Calculated properties

formula, symmetry, system, experiment, method, remark, result
Ba2AgSi, -, "(11-20) film, about 9 Å thick (on the ordered crystal's own axes)", -, DFT (PBEsol), -, cell parameter a 7.908 angstrom; b-axis lattice constant 9.012 angstrom; mean distance to the closest neighbouring atom 2.882 angstrom; z_max − z_min of the atomic positions 6.861 angstrom
Al3N2P, "Cm, monoclinic", "neutral V_N (site 4 of 4), 36-atom cell", -, r2SCAN+rVV10, -, computed max. energy gap near E_F 0.219 eV; computed electronic gap between occupied and empty levels 0.036 eV
rubidium difluoroiodate, "Pca2_1, orthorhombic", "neutral V_O (2-fold site), 24-atom cell", -, hybrid DFT (HSE06), -, average outward displacement of the defect's nearest neighbors -0.184 angstrom; maximum host-atom displacement Δr_max 0.471 angstrom
O5PbTi2 (100) surface, "Pmmn, orthorhombic", 9.3 Å film, -, DFT (PBEsol), -, electron affinity χ 2.99 eV
CHf5N4 (110) surface, "C2/m, monoclinic", 12.1 Å film, -, MGGAC, -, workfunction 3.58 eV
BrCs5H4 (110) surface, "C2/m, monoclinic", 13.0 Å film, -, r2SCAN+D3(BJ), -, surface formation energy 0.27 J m-2
In2Mg7, "P-31m, trigonal", -, -, r2SCAN+D4, doubtful, density of states within about 0.2 eV of the Fermi energy 0.313 states/eV per atom
Bi2InSe4, "Pbam, orthorhombic", -, -, hybrid DFT (HSE06), -, computed band gap 0.00 eV
Sc5SiTe4 (100) surface, "I4/m, tetragonal", 13.6 Å film, -, HSE12s, doubtful: it includes the strain energy of another functional's geometry, surface formation energy 0.88 J m-2
BaGa4 (100) surface, "I4/mmm, tetragonal", 6.8 Å film, -, r2SCAN+SOC, -, workfunction 3.70 eV
C54 titanium disilicide, "Fddd, orthorhombic", -, volume 14.14 Å³/atom (diffraction), r2SCAN+D3(BJ), -, volume 13.7 Å³/atom
CaPd3Au2, R-3m, -, -, DFT (r2SCAN), -, cell parameter a 5.825 angstrom; lattice parameter c 21.24 angstrom; theoretical density 12.02 g/cm³; mean distance to the closest neighbouring atom 2.834 angstrom; minimum atomic pair distance r_min 2.816 angstrom
Mg3MnN3, P3, "neutral Mn vacancy, 42-atom cell, from the pure elements", -, PET-OMat-S (machine-learned potential), -, E_form 2.83 eV
CoNi3Pt2 (010) surface, "Cm, monoclinic", 6.6 Å film, -, DFT (r2SCAN), -, surface formation energy 2.21 J m-2
Pt4Se7Te, "P3m1, trigonal", "As_Se (site 1 of 7), 1 in 21", -, r2SCAN+D3(BJ), -, cell parameter a 3.781 angstrom; lattice parameter c 20.45 angstrom; ⟨d⟩ from the doped site to its 3 NNs 2.495 angstrom; change in average atomic volume -1.099 %
Ag2IrY3 (10-10) surface, "P-3m1, trigonal", 8.6 Å film, -, PET-OMat-S (machine-learned potential), -, surface formation energy 0.93 J m-2
InSn3Te4, "P4/mmm, tetragonal", "neutral V_Te (next to 6 Sn), 32-atom cell", -, HSE03, -, density of states within about 0.4 eV of the Fermi energy 0.258 states/eV per atom
CoPRh, "P4/nmm, tetragonal", "neutral V_Co, 24-atom cell", -, DFT (r2SCAN), -, density of states within about 0.4 eV of the Fermi energy 0.768 states/eV per atom
PbSnS2, -, "(10-10) film, about 8 Å thick ({211} on the underlying cubic axes)", -, DFT (PBEsol), -, cell parameter a 4.112 angstrom; b-axis lattice constant 20.18 angstrom; mean distance to the closest neighbouring atom 2.657 angstrom; z_max − z_min of the atomic positions 6.767 angstrom
V2S3, P-1, "Br substituting for S (site 2 of 3), 1 in 18", -, DFT (PBEsol), -, density of states within about 0.4 eV of the Fermi energy 0.628 states/eV per atom; spin polarisation of the electronic states near the Fermi level 15.32 %; total spin magnetic moment of the cell 7.055 Bohr magnetons; maximum spin magnetic moment on a single atom 1.529 Bohr magnetons
TiMo2Ga2, P4/mbm, "(100) surface, 16.7 Å film", -, DFT (LDA), -, density of states within about 0.2 eV of the Fermi energy 0.673 states/eV per atom
Ba2Se3, "I4_1md, tetragonal", "As_Se (5-fold site), 1 in 18", -, DFT (PBEsol), doubtful: it relaxed to a cell whose proportions differ from the given one's by over 8%, energy of substitution 1.58 eV
AlAsGaSb (010) surface, "Cm, monoclinic", 10.6 Å film, -, HSE03, doubtful: it includes the strain energy of another functional's geometry, surface formation energy 0.39 J m-2
AgBa2IrN, "P4/mmm, tetragonal", -, -, DFT (r2SCAN), -, density of states within about 0.4 eV of the Fermi energy 0.376 states/eV per atom
Fe3Co4Pt2Ni, P4mm, "neutral Ni vacancy, 40-atom cell, from the pure elements", -, PET-OMat-S (machine-learned potential), -, E_form 1.10 eV
BPSi2, "I-42d, tetragonal", "Sn_P, 1 in 16", -, DFT (r2SCAN), -, computed max. energy gap near E_F 0.365 eV; computed electronic gap between occupied and empty levels 0.000 eV
Cs2SbOF5, I4mm, "K substituting for Cs, 1 in 8", -, PET-MAD-S 1.6 (machine-learned potential), -, energy of substitution 0.34 eV
AgAuLaPd, "R3m, rhombohedral", -, -, PET-OMat-S (machine-learned potential), -, min. optical phonon freq. at Γ (imag. as negative) 52.20 1/cm
Cs2H2Hg3I8O, "P1, triclinic", "Ga_Hg (4-fold site), 1 in 6", -, DFT (r2SCAN), -, computed electronic gap between occupied and empty levels 0.000 eV
Ba4Ni, Fdd2, "neutral Ba interstitial, 30-atom cell, Ni-rich", -, r2SCAN+rVV10, doubtful: it includes the strain energy of another functional's geometry, E_form 1.16 eV
zirconium germanate, "C2/c, monoclinic", "Si_Ge, 1 in 4", -, hybrid DFT (HSE06), -, computed max. energy gap near E_F 5.792 eV; computed electronic gap between occupied and empty levels 5.792 eV
beta-HgS, F-43m, "Pd substituting for Hg, 1 in 16", -, OFR2, doubtful: it includes the strain energy of another functional's geometry, energy of substitution 1.04 eV